LiAgTaNbO6 in R3, rhombohedral was studied in MACE-MPA-0 (machine-learned potential), where its volume equals 12.0 Å³/atom.

B3 AlAs ((001) plane strained biaxially by +0.5%) was studied in WC (remark: without LO-TO splitting), where its ω_max(Γ) equals 352 1/cm. As measured, unstrained AlAs (zinc blende, F-43m) has a highest zone-centre phonon of 363 cm⁻¹ (Raman).

WO3 in Cmcm, orthorhombic (-2% uniaxial deformation along [100]) was studied in DFT-r2SCAN, where its volume equals 13.9 Å³/atom. When unstrained WO3 (P21/c) is measured, the volume is 13.22 Å³/atom (diffraction).

Within DFT-PBEsol, SrZrO3 in R3m, rhombohedral is found to have a volume of 14.2 Å³/atom. In experiments on SrZrO3 (Pnma), the volume is 13.79 Å³/atom (diffraction).

Within DFT-PBE, Sc5AlN6 in C2/m, monoclinic (+1% uniaxial deformation along [100]) is found to have a computed direct gap Eg,dir of 0.701 eV.

GaBNP in P3m1, trigonal was studied in SCAN, where its volume equals 11.7 Å³/atom.

Within DFT-PBEsol, Ta2NbN3 in P3, trigonal is found to have a volume of 11.2 Å³/atom.

A 2D slab of ZrTe2 was studied in DFT (LDA), where its density of states within about 0.2 eV of the Fermi energy equals 0.352 states/eV per atom.

HfWO4 in P21, monoclinic ((001) plane strained biaxially by +1.5%) was studied in DFT-PBE, where its strain energy equals 4.391 meV per atom and its mean in-plane stress (negative in compression) equals 4.465 GPa.

CeYCo6B4 in P6/mmm, hexagonal ((0001) plane strained biaxially by -1.5%) was studied in DFT-PBEsol (remark: doubtful), where its strain energy equals 5.612 meV per atom.

Within DFT-PBEsol, TiTa6 in R-3, rhombohedral ((0001) plane strained biaxially by +2.25%) is found to have an εzz (z normal to the (0001) plane) of -2.305 %.

WCoSi4 in P4/mmm, tetragonal was studied in DFT-PBEsol (remark: doubtful: it includes the strain energy of another functional's geometry), where its formation enthalpy equals -0.29 eV per atom.

Within MACE-MPA-0 (machine-learned potential), In4GaN5 in R-3m, rhombohedral is found to have a formation enthalpy of 0.22 eV per atom.

Within r²SCAN+rVV10, ScIrSi3 in I4mm, tetragonal (ε = +4.5% along [110], all other strain components zero) is found to have a computed bandgap of 0.00 eV.

InAlSe3 in P63/mmc was studied in DFT (LDA) (remark: doubtful), where its density of states within about 0.2 eV of the Fermi energy equals 0.018 states/eV per atom.

Within DFT-PBEsol, LaBiAl2O6 in I-42m, tetragonal (ε = -1.5% along [001], all other strain components zero) is found to have a strain energy of 2.864 meV per atom and a σ (uniaxial, tension positive) of -5.303 GPa.